DFT (r2SCAN) predicts that Nb3Mo3Al2 in Pmm2 has a volume of 16.2 Å³ per atom.

SevenNet-0 (machine-learned potential) predicts that InB₃P₂Sb₂ in R3m, No. 160 has an elastic constant C44 of 19.44 GPa, a Poisson's ratio (Hill average) of 0.355, a Vickers hardness (empirical estimate) of 4.197 GPa, a longitudinal speed of sound in a polycrystal of 4.892 km/s, a transverse speed of sound in a polycrystal of 2.317 km/s and an elastic Debye temperature of 295.4 K.

DFT-PBEsol predicts that SrTiO3 in P63/mmc (+2% uniaxial strain along [1-100], other dimensions held) has a hole mass (harmonic mean over directions) of 1.673 m_e, an energy relative to the unstrained cell of 3.350 meV/atom and a uniaxial stress, positive in tension of 4.719 GPa.

DFT (r2SCAN) predicts that MgLi₂ in Fd3̄m, No. 227 has a volume of 20.0 Å³ per atom.

GW (G₀W₀@PBE) predicts that PbSiS₄ in P4̄m2, No. 115 (in the GeSiS₄ lattice) has a calculated smallest direct gap of 1.281 eV.

HSE06@PBE predicts that ZnTa2O6 in P42/mnm has a calculated band gap of 4.71 eV. In experiments on ZnTa2O6 (Pbcn), the band gap is 4.36 eV.

SevenNet-0+D3(BJ) (machine-learned potential) gives Sb₂Te₃ in R3̄m, No. 166 (biaxial ε∥ = +2%, (0001) plane) (remark: without LO-TO splitting) a highest zone-center phonon frequency of 163 cm⁻¹. As measured, unstrained Sb2Te3 (rhombohedral, R-3m) has a highest zone-centre phonon of 165 cm⁻¹ (Raman spectroscopy).

DFT-PBE predicts that InAl₂N₃ in Cmc2₁, No. 36 has a hole mass (harmonic mean over directions) of 0.617 m_e.

r2SCAN+D3(BJ) predicts that MgSiN₂ in P6̄m2, No. 187 has a volume of 9.6 Å³ per atom.

DFT (r2SCAN) gives CuAu-I ordered InGaAs2 in P-4m2 (-0.8% biaxial strain in the (001) plane) an energy relative to the unstrained cell of 1.065 meV/atom and a mean in-plane stress, positive in tension of -0.806 GPa.

SCAN predicts that TiCrC₂ in P4/mmm, No. 123 (remark: not the ground state; doubtful: it includes the strain energy of another functional's geometry) has a formation energy of -0.40 eV per atom.

DFT-PBE predicts that NbTaO₄ in Pmn2₁, No. 31 has a volume of 12.0 Å³ per atom.

rigid-ion Morse (force field) gives cuprite Cu₂O (+1.5% axial strain in the [111] direction) (remark: without LO-TO splitting) a highest zone-center phonon frequency of 704 cm⁻¹. Measurements on unstrained Cu2O (cuprite, Pn-3m) find a highest zone-centre phonon of 605 cm⁻¹ (single crystal, infrared reflectance with Kramers-Kronig transformation).

DFT-PBE predicts that In₂GaAlSe₆ in R3, No. 146 (+3% axial strain in the [0001] direction) has a mean transverse strain of -0.666 %.

PBE+D3 gives Cd₅S₄Se in R3m, No. 160 (biaxial ε∥ = -1.6%, (101̄0) plane) a hole mass (harmonic mean over directions) of 0.319 m_e.

DFT-PBEsol predicts that Ca2ZrTiO6 in P4/mmm (remark: doubtful) has a hole mass (harmonic mean over directions) of 1.269 m_e.